Calculated properties

Compound & Symmetry & Case & Functional & Remark & Bulk modulus B [GPa] & measured \\
\hline
wurtzite AlSb & P63mc & - & GGA-PBEsol & - & 54 & AlSb (F-43m): bulk modulus 56 GPa \\
Sn$_{2}$Ag$_{5}$Zr & Pmm2 & - & PET-OMAD-S (machine-learned potential) & doubtful: it relaxed to a cell whose proportions differ from the given one's by over 8% & 98 & - \\
L12 Ni3Pt & Pm-3m & - & PET-OMat-S (machine-learned potential) & - & 207 & - \\
NiCu2Hg & P4/mmm & - & PET-OMat-S (machine-learned potential) & - & 133 & - \\
ordered Cd$_{0.25}$Mg$_{0.75}$S$_{0.5}$Te$_{0.5}$ & Cmm2 & - & SevenNet-0 (machine-learned potential) & - & 41 & - \\
ScBi$_2$AlO$_6$ (scandium bismuth aluminum oxide) & R3 & - & SevenNet-0 (machine-learned potential) & - & 102 & - \\
TaSi4C5 & R3m & - & GFN1-xTB (tight binding) & - & 185 & - \\
GeSb$_{2}$S$_{4}$ & R$\bar{3}$m & - & SevenNet-l3i5 (machine-learned potential) & - & 27 & - \\
Zn$_{3}$Cs$_{2}$GeAs$_{4}$ & C222 & - & PET-OMat-S (machine-learned potential) & - & 27 & - \\
ScBi2FeO6 & C2/m & - & PET-OMat-S (machine-learned potential) & - & 108 & - \\
Ti$_{2}$TaBa$_{3}$O$_{9}$ & Cmmm & - & GGA-PBEsol & - & 178 & - \\
Hg$_{6}$S$_{5}$Se & P$\bar{4}$m2 & - & PBE+D3(BJ) & - & 55 & - \\
MnB$_{2}$VO$_{6}$ & R$\bar{3}$ & - & MACE-MPA-0 (machine-learned potential) & - & 135 & - \\
rock-salt PtH & - & - & AM05 & doubtful: the cell is unstable against strain in DFT & 254 & - \\
ordered CdSe$_{0.5}$Te$_{0.5}$ & P3m1 & - & PBEsol+D3(BJ) & - & 54 & - \\
AuAg2NiIn & R3m & - & SevenNet-l3i5 (machine-learned potential) & - & 105 & - \\
PbS & Fm$\bar{3}$m & with the lattice vectors of PbSe & GGA-PBE & - & 33 & unstrained PbS (rocksalt (B1), Fm-3m): bulk modulus 62.8 GPa \\
BAl$_{3}$AsSb$_{3}$ & R3m & - & SevenNet-l3i5 (machine-learned potential) & - & 59 & - \\
Co$_{2}$GdGeSi & I4mm & - & MACE-MPA-0 (machine-learned potential) & - & 129 & - \\
HgO & R3m & - & MACE-MPA-0 (machine-learned potential) & - & 82 & HgO (Pnma): bulk modulus 44 GPa (powder, high-pressure X-ray diffraction) \\
Ge5SSe2Te2 & P1 & - & SevenNet-l3i5 (machine-learned potential) & - & 28 & - \\
SrSn3Te4 & Pm-3m & - & SevenNet-0 (machine-learned potential) & - & 38 & - \\
B$_{2}$NP & P$\bar{6}$m2 & - & GFN1-xTB (tight binding) & doubtful: it relaxed to a cell whose proportions differ from the given one's by over 8% & 107 & - \\
BaBr$_{2}$ & Fm$\bar{3}$m & with the lattice vectors of BaCl$_{2}$ & PET-MAD-S 1.6 (machine-learned potential) & - & 51 & unstrained BaBr2 (Pnma): bulk modulus 38.6 GPa \\
PdNi3 & C2/m & - & MEAM (force field) & - & 187 & - \\
GaAlAsSb & P3m1 & - & SevenNet-0 (machine-learned potential) & - & 51 & - \\
α-quartz GeO$_{2}$ & - & - & GGA-PBE & - & 41 & bulk modulus 30.5 GPa (quartz) \\
HfZrGe2O8 & P2 & - & MACE-MPA-0 (machine-learned potential) & - & 162 & - \\
fluorite-type CoSi2 & Fm-3m & - & GGA-PBEsol & - & 195 & CoSi2 (Fm-3m): bulk modulus 158 GPa (298 K, 660 Å film on Si(100), from fitted C11 and C12, Brillouin scattering) \\
Ta & Im$\bar{3}$m & - & GGA-PBEsol & - & 208 & bulk modulus 200 GPa (298 K, isothermal) \\
NaSbO$_{3}$ & Pm$\bar{3}$m & - & DFT-LDA & - & 170 & - \\
SrCsClI$_{2}$ & P4/mmm & - & MACE-MPA-0 (machine-learned potential) & - & 14 & - \\